With DFT-r2SCAN, we obtain for V8Cr4CoNi3 (space group Cmmm, no. 65) a shear elastic modulus of 111 GPa and a Young's modulus of 278 GPa.
With DFT-r2SCAN, we obtain for Mn3FeGe3 (space group P4/nmm, no. 129) a total magnetic moment per atom of 0.92 Bohr magnetons per atom.
Calculations on zinc pyrovanadate (Zn2V2O7) (space group P-1, no. 2) with DFT-r2SCAN yield a total magnetic moment per atom of 0.00 Bohr magnetons per atom.
With r2SCAN+U, we obtain for Ca4MgO5 (space group Pmn21, no. 31) (no spin) a ρ_calc of 3.35 g/cc.
With r2SCAN+rVV10, we obtain for Ga2WN4 (space group P21) a heat of formation of -0.53 eV per atom.
Calculations on Y4ZrSi (space group Cm) with DFT-r2SCAN yield a ρ_calc of 4.57 g/cc, an E_hull (compound itself excluded from the hull) of 107 meV per atom, an atomization energy per atom of 4.75 eV per atom and a N(E_F) of 0.62 per eV per atom.
Calculations on trilead diarsenate (Pb3(AsO4)2) (space group C2/c, no. 15) with r2SCANh yield a volume of 15.4 A^3/atom. In the lab, Pb3(AsO4)2 (P21/c) shows a volume of 15.04 Å³/atom (diffraction).
Calculations on Pb5SnO8 (space group P21212, no. 18) with r2SCAN+rVV10 yield a ρ_calc of 8.65 g/cc, an E_hull (compound itself excluded from the hull) of 2 meV per atom and an atomization energy per atom of 4.37 eV per atom.
Calculations on PTO (PbTiO3) (space group P2/c, no. 13) with r2SCANh yield a calculated bandgap of 3.86 eV.
With DFT-r2SCAN, we obtain for Nd2PdPb (space group P21/c, no. 14) a ρ_calc of 9.03 g/cc, an E_hull (compound itself excluded from the hull) of 52 meV per atom and a N(E_F) of 0.52 per eV per atom.
With DFT-r2SCAN, we obtain for B20 RuGe (space group P213) a total magnetic moment per atom of 0.00 Bohr magnetons per atom.
Calculations on Ag6Au2Te3S (space group C2, no. 5) with r2SCAN+rVV10 yield a compression modulus of 56 GPa.